BEEF-vdW run on Cs2 Se8 Sn3 Zn1 (P212121) finished: lattice parameter a = 8.034 angstrom, lattice parameter b = 13.600 angstrom, c-axis length = 18.983 angstrom [measured: a = 7.815, b = 12.653, c = 18.375 Å (293 K, diffraction, on the paper's own axes)]
revPBE+D3 run on As2 Cd4 I3 (Pa-3) finished: theoretical band-gap energy = 1.52 eV
vdW-DF3-opt2 run on Cl1 Nb1 O8 Pb2 Se2 (P21) finished: formation energy = -1.57 eV atom⁻¹
r²SCAN+D3 run on perovskite potassium copper trifluoride (I4/mcm) finished: theoretical direct gap E_g^dir = 1.29 eV
DFT-PBEsol run on tetragonal sodium tetrahydroborate (P42/nmc) finished: lattice parameter a = 4.269 angstrom, c-axis length = 5.805 angstrom [measured: a = 4.354, c = 5.907 Å (tetragonal, 78 K, body-centred cell, X-ray diffraction)]
DFT-r2SCAN run on antifluorite dirubidium oxide (Fm-3m) finished: formation energy = -1.03 eV atom⁻¹ [measured: formation enthalpy = -78.9 kcal/mol (marked doubtful in source)]
DFT-PBE run on α-SrSiO3 (C2/c) finished: theoretical band-gap energy = 4.64 eV
DFT-HSE06 run on SmScO3 (samarium scandium oxide) (Pnma) finished: lattice parameter a = 5.760 angstrom, lattice parameter b = 7.967 angstrom, c-axis length = 5.508 angstrom [measured: a = 5.759, b = 7.963, c = 5.528 Å (orthorhombic perovskite, Pnma setting, powder X-ray diffraction, on the paper's own axes)]
PBE0 run on monoclinic gallium(II) telluride finished: ε(0) = 8.9 [measured: static permittivity = 9.7 (along c)]
DFT-PBEsol run on CsCl-type ScCu finished: lattice parameter a = 3.209 angstrom [measured: a = 3.257 Å (experimental lattice constant quoted from earlier work)]
QSGW run on InPS4 (I-4), on the r2SCAN structure finished: theoretical band-gap energy = 4.52 eV [measured: band gap = 3.44 eV]
r²SCANh run on Cr5 Ge3 (I4/mcm) finished: average volume per atom = 15.4 A^3/atom
revPBE+D3 run on Mo2N (I41/amd) finished: average volume per atom = 11.6 A^3/atom [measured: volume = 11.76 Å³/atom (diffraction)]
RPBE run on foordite (tin niobate) finished: lattice parameter a = 17.513 angstrom, lattice parameter b = 4.967 angstrom, c-axis length = 5.769 angstrom, beta = 92.61 deg [measured: SnNb2O6 (C2/c): a = 17.12 Å (film, 20 nm, X-ray diffraction, on the paper's own axes)]
RPBE run on KV2O4(IO3)3 (Ima2) (remark: it relaxed far from the starting structure) finished: theoretical direct gap E_g^dir = 1.87 eV
r²SCANh run on rhombohedral bismuth(III) telluride (R-3m) (remark: without LO-TO splitting) finished: ω_max(Γ) = 148 cm^-1 [measured: highest zone-centre phonon = 134 cm⁻¹ (tetradymite, Raman spectroscopy)]
r²SCANh run on V2C (Pbcn) finished: lattice parameter a = 4.464 angstrom, lattice parameter b = 5.766 angstrom, c-axis length = 4.963 angstrom [measured: a = 4.567, b = 5.744, c = 5.026 Å (diffraction, on the paper's own axes)]
optB86b-vdW run on perovskite gadolinium scandium oxide finished: spin contribution to the Gd magnetic moment = 6.79 μB
DFT-HSE06 run on paramelaconite (Cu4O3), at the r²SCAN equilibrium geometry finished: theoretical direct gap E_g^dir = 2.50 eV [measured: Cu4O3 (tetragonal paramelaconite, I41/amd): smallest direct gap = 1.65 eV (film, UV-vis transmittance and reflectance)]
DFT (LDA) run on K2WO4 (potassium wolframate) (C2/m) finished: theoretical band-gap energy = 4.60 eV
DFT-PBEsol run on Ba1 Co1 F4 (Cmc21) finished: lattice parameter a = 4.160 angstrom, lattice parameter b = 14.517 angstrom, c-axis length = 5.797 angstrom [measured: a = 4.21, b = 14.628, c = 5.852 Å (diffraction, on the paper's own axes)]
HSE06+D3 run on A15 V3Sn finished: theoretical direct gap E_g^dir = 0.46 eV
r²SCAN+D3 run on SrCd2Sb2 (P-3m1) finished: formation energy = -0.65 eV atom⁻¹
DFT-HSE06 run on alpha-sodium iridate finished: theoretical band-gap energy = 1.06 eV [measured: band gap = 0.34 eV (monoclinic layered honeycomb, single crystal, 130 K, angle-integrated photoemission with in-situ potassium deposition)]